First-principles data

formula & space group & case & method & remark & result & expt. \\
\hline
Ag₃CoC₆P₆ & P3̄1m, No. 162 & - & DD-RSH-CAM & - & calculated smallest direct gap 2.766 eV & - \\
ordered In₀.₅Al₀.₅Sb & Pmm2, No. 25 & - & PET-MAD-S 1.6 (machine-learned potential) & - & volume 32.1 Å³ per atom & - \\
ordered Sr₀.₂₅Ca₀.₇₅Te₀.₂₅S₀.₇₅ & Amm2, No. 38 & - & PET-MAD-S 1.6 (machine-learned potential) & - & volume 26.6 Å³ per atom & - \\
Al₃P₂Sb & I4̄m2, No. 119 & -1% biaxial strain in the (001) plane & DFT (r2SCAN) & - & calculated smallest direct gap 1.496 eV & - \\
PtPdF₆ & R3̄, No. 148 & +1% uniaxial strain along [0001] & DFT (r2SCAN) & - & density of states within about 0.2 eV of the Fermi level 1.093 states/eV per atom & - \\
ScTe & P4/nmm & - & CHGNet 0.3.0 (machine-learned potential) & doubtful: it relaxed to a cell whose proportions differ from the given one's by over 8% & volume 25.4 Å³ per atom & ScTe (P63/mmc): volume 24.71 Å³/atom (293 K, diffraction) \\
In₃NPSb & P3m1, No. 156 & - & MS1 & - & formation energy 0.17 eV per atom & - \\
ordered In₀.₃₇₅Ga₀.₆₂₅P₀.₂₅As₀.₇₅ & R3m, No. 160 & - & PET-OMAD-S (machine-learned potential) & - & volume 24.1 Å³ per atom & - \\